Simulation summary

* Li3BN2 (I4/mmm): r2SCAN+rVV10 energy of formation -0.8 eV per atom [experiment: Li3BN2 (P42/mnm): formation enthalpy = -534.5 kJ/mol (high-temperature oxide melt drop solution calorimetry)]
* monoclinic TaSb₂ (No. 12): r2SCAN energy of formation -0.2 eV per atom
* trigonal ReW₂ (No. 164): r2SCAN energy of formation 0.1 eV per atom
* YB3O6 (C2): PBEsol energy of formation -2.8 eV per atom
* SrBi2O4 (C2/m): r2SCAN+rVV10 energy of formation -1.9 eV per atom
* monoclinic BeN₃Cl (No. 13): r2SCAN+rVV10 energy of formation -0.4 eV per atom
* hexagonal TlAuYb (No. 189): r2SCAN energy of formation -0.6 eV per atom
* rhombohedral Hg₃LiS₃I (No. 160): r2SCAN energy of formation -0.5 eV per atom
* trigonal ZnBaAsH (No. 164): HSE06+D3 energy of formation -0.9 eV per atom
* monoclinic Al₃Cu₃Ge₈Se₁₄ (No. 5): r2SCAN energy of formation -0.4 eV per atom
* orthorhombic Rh₅Ti₃ (No. 55): r2SCAN energy of formation -0.8 eV per atom
* monoclinic Sc₂PbBr₄Cl₄ (No. 12): rev-vdW-DF2 energy of formation -1.7 eV per atom